DFT results

Q: What does GGA-PBEsol give for MgCdSSe in P4/mmm?
A: The volume per atom is 20.1 Å3/atom.

Q: What does HSE give for VNbN2 in #25 (lattice parameters set to TaNbN2 values)?
A: The near-Fermi-level density of states (DOS, window half-width ≈ 0.2 eV) is 0.053 states/eV per atom.

Task: estimate the GGA-PBEsol result for NaLiCdO2 in #156 (+1.5% (11-20) biaxial strain) (remark: without LO-TO splitting).
Answer: highest phonon wavenumber at q = 0 (without LO–TO splitting) 486 1/cm

Task: estimate the rVV10 result for PbSbO2F in #11.
Answer: density 6.832 g/cm³, mean nearest-neighbour distance 2.181 angstrom, a 6.003 angstrom, b 4.155 angstrom, unit cell dimension c 7.464 angstrom and conventional-cell β 97.26 deg

Task: estimate the r²SCAN result for TaTiMo10 in #2.
Answer: near-Fermi-level density of states (DOS, window half-width ≈ 0.4 eV) 0.511 states/eV per atom, maximum zone-centre vibrational frequency of the computational cell 286.6 1/cm and excess enthalpy over a mechanical mixture of C2/m TiMo5 and C2/m TaMo5 -2.086 meV/atom

Task: estimate the HSE result for MnAl2S2Se2 in #1.
Answer: ΔEf -1.13 eV atom⁻¹

Task: estimate the r²SCAN result for ZnGa4P4S in #160.
Answer: lowest zone-center optical phonon frequency (negative if imaginary) 57.55 1/cm, mean clamped-ion dielectric constant 8.531 and direction-averaged n(0) 2.921

Task: estimate the r²SCAN result for CuF3 in #182.
Answer: a 4.692 angstrom, unit cell dimension c 4.453 angstrom, density 4.716 g/cm³, mean nearest-neighbour distance 1.882 angstrom, shortest bond length from F to its first coordination sphere 1.882 angstrom and longest F–X distance (X = first-shell neighbor) 1.882 angstrom

Q: What does GGA-PBEsol give for AuCu2Zn in I4/mmm?
A: The volume per atom is 13.3 Å3/atom.

Experimentally, Cr (Im-3m) has a volume of 11.99 Å³/atom (diffraction).
Q: What does vdW-DF3-opt2 give for bcc Cr?
A: The volume per atom is 11.3 Å3/atom.

Q: What does r²SCAN give for Hg5SSeTe3 in Cm?
A: The volume per atom is 32.2 Å3/atom.

Task: estimate the HSE12s result for Zr3In in #194.
Answer: bulk modulus K 102 GPa

Q: What does HSE give for ZrTiSb2 in R-3m?
A: The computed electronic band gap is 0.00 eV.

Task: estimate the MACE-MPA-0 (machine-learned potential) result for Rb2AsCl5 in #107.
Answer: GH 5.92 GPa, modulus of elasticity (Hill average) 14.94 GPa, c11 19.02 GPa, c12 6.58 GPa, c13 6.34 GPa and c33 17.52 GPa

Q: What does PET-OMAD-S (machine-learned potential) give for ordered Mg1.5Zn0.5SnO4 in #166?
A: The lowest zone-center optical phonon frequency (negative if imaginary) is 144.1 1/cm, the mean κ_lat (T = 300 K) is 16.31 W m⁻¹ K⁻¹, the κL perpendicular to c at room temperature is 16.09 W m⁻¹ K⁻¹, the phonon thermal conductivity along the c-axis at room temperature is 16.76 W m⁻¹ K⁻¹ and the isotropic average of the lattice thermal conductivity tensor at room temperature in the absence of isotopic disorder is 16.82 W m⁻¹ K⁻¹.

Q: What does HSE give for GeSi5 in #44 (uniaxially strained by -2.25% along [010], zero transverse strain)?
A: The computed minimum vertical band gap is 1.583 eV.